Computed values

LDA predicts that TiTaWMo in Cmm2 has a DOS near EF (about ±0.2 eV) of 1.026 states/eV per atom.

PBE+D3(BJ) gives Mg2SbS2 in P63/mmc (remark: doubtful) a DOS near EF (about ±0.2 eV) of 0.777 states/eV per atom.

PBEsol predicts that CaZn2Ga2 in P4/nmm has a DOS near EF (about ±0.2 eV) of 0.325 states/eV per atom.

LDA predicts that Zr3NbC4 in R-3m ((0001)-plane biaxial strain: -2%) has a DOS near EF (about ±0.2 eV) of 0.272 states/eV per atom.

PBE+SOC gives WGe2 (tungsten digermanide) in I4/mmm ((100)-plane biaxial strain: +0.5%) a DOS near EF (about ±0.2 eV) of 0.285 states/eV per atom and a Fermi velocity averaged over the Fermi surface of 4.565 10⁵ m/s.

PBE predicts that Cu2Ga3Al3 in P-4m2 (at 10 gigapascals) has a DOS near EF (about ±0.2 eV) of 0.313 states/eV per atom.

revPBE gives rock-salt niobium nitride a DOS near EF (about ±0.2 eV) of 0.456 states/eV per atom and a Fermi velocity averaged over the Fermi surface of 8.621 10⁵ m/s.

SCAN predicts that TiMoGeSi3 in C2 ((001)-plane biaxial strain: -2.25%) has a DOS near EF (about ±0.2 eV) of 0.350 states/eV per atom.

LDA gives VGaP in P-62m (at the lattice parameters of TaGaP) a DOS near EF (about ±0.2 eV) of 0.832 states/eV per atom.

PBEsol+D3(BJ) gives SnZnTe2 in R-3m a DOS near EF (about ±0.2 eV) of 0.323 states/eV per atom and a Fermi velocity averaged over the Fermi surface of 7.914 10⁵ m/s.

LDA predicts that SbNbP2Cl2 in P3m1 has a DOS near EF (about ±0.2 eV) of 0.560 states/eV per atom.

PW91 gives Ti2CSn MAX phase (shear strain of +2.25% between the [0001] and [1-100] directions) a DOS near EF (about ±0.2 eV) of 0.475 states/eV per atom.

r²SCAN+rVV10 gives Ta2Nb3N5 in C2/m (at 2 gigapascals) a DOS near EF (about ±0.2 eV) of 0.377 states/eV per atom.

PW91 gives CdCu in P4mm a DOS near EF (about ±0.2 eV) of 0.282 states/eV per atom.

PBE+rVV10L gives NbAg in Pmma (at the lattice parameters of MoAg) a DOS near EF (about ±0.2 eV) of 0.566 states/eV per atom and a Fermi velocity averaged over the Fermi surface of 4.887 10⁵ m/s.

PBE predicts that Co3NiB2 in Fmm2 (uniaxially strained by -0.75% along [010]) has a DOS near EF (about ±0.2 eV) of 1.215 states/eV per atom, a spin polarisation near the Fermi level of -53.55 %, a maximum site-projected spin moment of 0.891 μB, a strain energy Es of 0.509 meV atom⁻¹ and a σ (uniaxial, tension positive) of -2.051 GPa.

r2SCAN gives BiTiO3 in R-3c a DOS near EF (about ±0.2 eV) of 0.388 states/eV per atom.

LDA (VWN) gives LiMg in P4/mmm (at the lattice parameters of LiBi) a DOS near EF (about ±0.2 eV) of 0.449 states/eV per atom.

PBE gives Cu2NiSn in Pmmn a DOS near EF (about ±0.2 eV) of 0.442 states/eV per atom.

WC predicts that Au3AgCuIn in P-6m2 (at 2.5 gigapascals) has a DOS near EF (about ±0.2 eV) of 0.284 states/eV per atom.

PBE predicts that hcp Hf in P63/mmc has a DOS near EF (about ±0.2 eV) of 0.797 states/eV per atom, an isotropic shear modulus μ (Hill approximation) of 55.46 GPa, an isotropic Young's modulus in the Voigt–Reuss–Hill (VRH) scheme of 142.2 GPa, an elastic tensor component C11 of 180.1 GPa, an elastic tensor component C12 of 73.62 GPa and an elastic tensor component C13 of 68.43 GPa. When it is measured, the shear modulus is 56 GPa (293 K), the Young's modulus is 138 GPa (hcp), the C11 is 181.1 GPa (hexagonal, single crystal, 293 K), the C12 is 77 GPa (experimental value quoted from Landolt-Börnstein) and the C13 is 65.8 GPa (hcp, single crystal, 73 K, contains 4.1 mass% Zr).

PBE gives Ni3In2Bi2 in C2/m (-2.4% biaxial strain in the (010) plane) a DOS near EF (about ±0.2 eV) of 0.503 states/eV per atom.

r²SCAN+rVV10 gives Ni2AuAlSb2 in R3m a DOS near EF (about ±0.2 eV) of 0.378 states/eV per atom.

PBE predicts that Fe6SnAs in P-6m2 (-3% biaxial strain in the (0001) plane) has a DOS near EF (about ±0.2 eV) of 0.674 states/eV per atom, a spin polarisation near the Fermi level of -8.29 %, a maximum site-projected spin moment of 2.366 μB, a strain energy Es of 19.80 meV atom⁻¹ and a mean in-plane stress (negative in compression) of -8.181 GPa.